DFT results

TbAu₃Cd₃ (Fmm2) by r²SCAN => average volume per atom 20.3 Å3/atom
cubic perovskite CsZnF₃ by PBE0 => average volume per atom 15.2 Å3/atom
TiFeBe₂Ge (I4/mmm), without spin polarization by r²SCAN => average volume per atom 11.6 Å3/atom
kalininite (ZnCr₂S₄) by r2SCAN+rVV10 => average volume per atom 17.7 Å3/atom [measured: volume 17.72 Å³/atom (diffraction)]
LiRh2Ga (Fm-3m) by GGA-PBE => average volume per atom 13.2 Å3/atom
PdPb₂Bi (Cmce), without spin polarization by r²SCAN => average volume per atom 26.7 Å3/atom
KLiMg₂H₆ (P-31m) by HSE06 => average volume per atom 14.1 Å3/atom
Sr₂RuH₆ (Fm-3m) by GGA-PBE => average volume per atom 12.3 Å3/atom [measured: volume 12.19 Å³/atom (diffraction)]